Mo3ReS4Se4 (Pm) (+2.4% (001) biaxial strain, out-of-plane dimension fixed) was studied in LDA, where its electronic density of states near the Fermi level (within about 0.4 eV) equals 0.288 states/eV per atom.

Within PBE+D3(BJ), Cu2OSe (P-6m2) (P = 6 GPa) is found to have an electronic density of states near the Fermi level (within about 0.4 eV) of 0.493 states/eV per atom, a spin polarisation near the Fermi level of -14.43 % and a highest spin magnetic moment among all atomic sites of 0.161 Bohr magnetons.

Mo3ReS8 (P-6m2) was studied in GFN1-xTB (tight binding) (remark: doubtful: it relaxed to a cell whose proportions differ from the given one's by over 8%), where its electronic density of states near the Fermi level (within about 0.4 eV) equals 0.198 states/eV per atom.

Hf3W5N8 (Pmm2) was studied in GGA-PBEsol, where its electronic density of states near the Fermi level (within about 0.4 eV) equals 0.263 states/eV per atom.

Within RPBE, SnSi2CGe2 (P3m1) (remark: doubtful) is found to have an electronic density of states near the Fermi level (within about 0.4 eV) of 0.115 states/eV per atom.

Within r²SCAN, ordered Zr0.25Ti0.75Si (Cc) is found to have an electronic density of states near the Fermi level (within about 0.4 eV) of 0.362 states/eV per atom.

Within LDA, Hf5TiN6 (P-3m1) is found to have an electronic density of states near the Fermi level (within about 0.4 eV) of 0.323 states/eV per atom.

AlB2N3 (P-6m2) was studied in r²SCAN+D4, where its electronic density of states near the Fermi level (within about 0.4 eV) equals 0.069 states/eV per atom.

Ge2Au2Te5 (P-3m1) (ordered P-3m1 structure with 0% unlike-atom pairs) was studied in r²SCAN, where its electronic density of states near the Fermi level (within about 0.4 eV) equals 0.503 states/eV per atom.

linnaeite (Co3S4) (-1.5% [001] uniaxial strain) was studied in GGA-PBE, where its electronic density of states near the Fermi level (within about 0.4 eV) equals 0.604 states/eV per atom.

BaLi9Co2 (P6/mmm) was studied in LDA, where its electronic density of states near the Fermi level (within about 0.4 eV) equals 0.800 states/eV per atom, its spin polarisation near the Fermi level equals -43.84 % and its highest spin magnetic moment among all atomic sites equals 1.167 Bohr magnetons.

Within LDA, ordered Sn0.5Ge0.25Si0.25 (Cm) (+0.8% [100] uniaxial strain) is found to have an electronic density of states near the Fermi level (within about 0.4 eV) of 0.070 states/eV per atom.

Within LDA, W2MoReTe8 (Pm) is found to have an electronic density of states near the Fermi level (within about 0.4 eV) of 0.393 states/eV per atom.

Mg10TlIn (C2) (-1.2% biaxial strain in the (001) plane) was studied in revTPSS, where its electronic density of states near the Fermi level (within about 0.4 eV) equals 0.390 states/eV per atom.

HfW5N6 (P-6m2) was studied in r²SCAN, where its electronic density of states near the Fermi level (within about 0.4 eV) equals 0.492 states/eV per atom.

Within PBE+D3(BJ), ReSTe (P-3m1) is found to have an electronic density of states near the Fermi level (within about 0.4 eV) of 0.718 states/eV per atom.

TiMo2VTe8 (Pm) (biaxially strained by -3.6% in the (001) plane) was studied in vdW-DF-cx, where its electronic density of states near the Fermi level (within about 0.4 eV) equals 0.526 states/eV per atom.

Within GGA-PBEsol, Ta3SnS6 (P63/mcm) is found to have an electronic density of states near the Fermi level (within about 0.4 eV) of 0.250 states/eV per atom.

Within PBE+D3(BJ), PtSSe (P-3m1) (ordered P-3m1 structure with 12% unlike-atom pairs) is found to have an electronic density of states near the Fermi level (within about 0.4 eV) of 0.205 states/eV per atom and an energy per atom referenced to the P-3m1-ordered phase with 25% unlike pairs of -5.496 meV/atom.

Within PBE+D3(BJ), ordered Ta0.5Nb0.5S2 (P-3m1) (uniaxially strained by +2.4% along [1-100], zero transverse strain) is found to have an electronic density of states near the Fermi level (within about 0.4 eV) of 0.493 states/eV per atom, a total energy per atom referenced to zero strain of 5.059 meV/atom and a longitudinal stress in uniaxial tension (+) or compression (−) of 3.858 GPa.

Ta3Nb3V2N8 (P3m1) (uniaxially strained by -3% along [11-20], zero transverse strain) was studied in GGA-PBEsol, where its electronic density of states near the Fermi level (within about 0.4 eV) equals 0.121 states/eV per atom, its total energy per atom referenced to zero strain equals 19.55 meV/atom and its longitudinal stress in uniaxial tension (+) or compression (−) equals -21.10 GPa.

Within AM05, YMn3Nb3Ge6 (P6mm) is found to have an electronic density of states near the Fermi level (within about 0.4 eV) of 0.514 states/eV per atom, a spin polarisation near the Fermi level of 11.22 % and a highest spin magnetic moment among all atomic sites of 2.080 Bohr magnetons.

Within r²SCAN, LiFeNbO4 (Imma) is found to have an electronic density of states near the Fermi level (within about 0.4 eV) of 0.234 states/eV per atom, a spin polarisation near the Fermi level of -86.54 % and a highest spin magnetic moment among all atomic sites of 3.739 Bohr magnetons.

RuCo3Si8 (R-3m) (P = 2 GPa) was studied in revTPSS, where its electronic density of states near the Fermi level (within about 0.4 eV) equals 0.334 states/eV per atom.

Within rSCAN, NbSi5C3Ge3 (P3m1) (+3.6% biaxial strain in the (0001) plane, other dimensions held) is found to have an electronic density of states near the Fermi level (within about 0.4 eV) of 0.256 states/eV per atom.

Within GGA-PBEsol, ZrTaNbN3 (C2/c) (+1% [001] uniaxial strain) is found to have an electronic density of states near the Fermi level (within about 0.4 eV) of 0.349 states/eV per atom.

Within LDA, Ca2RhO4 (Cmce) is found to have an electronic density of states near the Fermi level (within about 0.4 eV) of 0.549 states/eV per atom and a highest spin magnetic moment among all atomic sites of 0.000 Bohr magnetons.

Within rev-vdW-DF2, Sn3Ta3C4Ge2 (P3m1) is found to have an electronic density of states near the Fermi level (within about 0.4 eV) of 0.481 states/eV per atom.

Experiment gives Mn2Sb (P4/nmm) an ordered moment of 3.87 μB (single crystal, for Mn, single-crystal neutron diffraction extrapolated to 0 K). tetragonal Mn2Sb (P4/nmm) was studied in rVV10, where its electronic density of states near the Fermi level (within about 0.4 eV) equals 0.856 states/eV per atom and its highest spin magnetic moment among all atomic sites equals 3.236 Bohr magnetons.

Li6In5Al (P3m1) (P = 10 GPa) was studied in LDA, where its electronic density of states near the Fermi level (within about 0.4 eV) equals 0.131 states/eV per atom.

Nb2WMoO8 (C2/m) (biaxially strained by +1.6% in the (100) plane) was studied in RPBE, where its electronic density of states near the Fermi level (within about 0.4 eV) equals 0.451 states/eV per atom, its spin polarisation near the Fermi level equals -6.28 % and its highest spin magnetic moment among all atomic sites equals 1.040 Bohr magnetons.

Ga6N5P (P3m1) was studied in GGA-PBEsol, where its electronic density of states near the Fermi level (within about 0.4 eV) equals 0.059 states/eV per atom.